DFT results

We ran PBE+D3(BJ) on O2SnZn (space group P4mm) (under 2 GPa) and found that its V/N is 15.6 Å³/atom. We ran GW (G₀W₀@PBE) on ClNSn (space group P3m1) and found that its calculated minimum direct band gap is 1.750 eV. We ran DFT (PBE) on PdPtSi4Ti2 (space group Pm) and found that its calculated bandgap is 0.00 eV. When antifluorite lithium selenide is calculated with HSE06@PBE, the calculated minimum direct band gap is 4.269 eV. When InO3Sc (space group Pm-3m) is calculated with DFT (PBEsol), the lowest Γ-point phonon frequency excluding acoustic modes (imaginary reported as negative) is -317.1 cm⁻¹. We ran PBE+U on F18Mn2Sr2Zn5 (space group P-1) and found that its formation enthalpy is -3.02 eV/atom. We ran DFT (PBE) on B2 nickel monoaluminide (space group Pm-3m) (under 4 GPa) and found that its V/N is 11.8 Å³/atom. Experiment gives NiAl (Pm-3m) at ambient pressure a volume of 11.96 Å³/atom (diffraction). We ran HSE06 hybrid DFT on AlGa2Li3S3Se3 (space group Cm) and found that its calculated minimum direct band gap is 1.960 eV. We ran DFT-LDA on CrFeSb2 (space group P-3m1) (remark: doubtful: the run may have ended in a false, metastable or unconverged electronic or spin state) and found that its magnetic moment per atom is 0.00 μ_B/atom. We ran PET-MAD-S 1.6+D3(BJ) (machine-learned potential) on MgI2 (space group R-3m) and found that its VRH shear modulus G is 11.39 GPa, its Hill-averaged Young's modulus is 28.23 GPa, its elastic stiffness constant C11 is 50.67 GPa, its elastic stiffness constant C12 is 12.63 GPa, its elastic stiffness constant C13 is 5.17 GPa and its elastic stiffness constant C33 is 25.97 GPa. When ordered Hf0.8Zr0.2N (space group R-3m) (under 3 GPa) is calculated with DFT (PBE), the electronic DOS in a window of about ±0.2 eV centered on the Fermi energy is 0.299 states/eV per atom. We ran LAK on Al2Si2Sr (space group P-3m1) (under 6 GPa) and found that its electronic DOS in a window of about ±0.2 eV centered on the Fermi energy is 0.055 states/eV per atom. We ran DFT (PBE) on NbSe5Ta (space group Cm) (-1.5% [001] uniaxial strain) and found that its V/N is 31.4 Å³/atom. When fergusonite lutetium tantalate (space group C2/c) is calculated with DFT (PBE) (remark: doubtful: it includes the strain energy of another functional's geometry), the energy difference ΔE with respect to the Pc phase is -21.73 meV atom⁻¹. When PbSe (space group Cmcm) is calculated with r2SCAN+rVV10, the calculated bandgap is 1.08 eV. Experimentally, PbSe (Fm-3m) has a band gap of 0.27 eV (approximate). We ran EAM (force field) on AlAuNi6 (space group P4/mmm) and found that its bulk modulus K is 125 GPa. When GeO6Zr2 (space group C2) (+0.5% [001] uniaxial strain) is calculated with HSE06@PBE, the calculated bandgap is 6.16 eV. When InSbTe3 (space group Immm) is calculated with DFT (PBE), the electronic DOS in a window of about ±0.2 eV centered on the Fermi energy is 0.399 states/eV per atom. We ran HSE06@PBE on rhombohedral KNbO3 (space group R3m) (+1.6% biaxial strain in the (0001) plane, other dimensions held) and found that its calculated bandgap is 4.44 eV. When Mn3FePd3Ni (space group Imm2) is calculated with PET-OMat-S (machine-learned potential) (remark: not the ground state), the VRH shear modulus G is 52.76 GPa and the Hill-averaged Young's modulus is 139.4 GPa. When ordered Sr0.5Ca0.5 (space group Pmma) is calculated with PET-OMat-S (machine-learned potential), the bulk modulus K is 14 GPa. When WZ gallium(III) arsenide is calculated with revPBE, the V/N is 24.9 Å³/atom. Experiment gives GaAs (F-43m) a volume of 22.59 Å³/atom (diffraction). When Mo2ReS8Ta (space group Pmm2) is calculated with PBE+D3(BJ), the V/N is 17.5 Å³/atom. When FePt3Zr2 (space group R-3m) (under +3.6% shear between [0001] and [1-100]) is calculated with DFT (PBEsol), the nearest-neighbor distance averaged over all atoms is 2.664 Å, the smallest first-neighbour distance of zirconium is 2.923 Å and the maximum distance from Zr to its first-shell neighbors is 3.194 Å.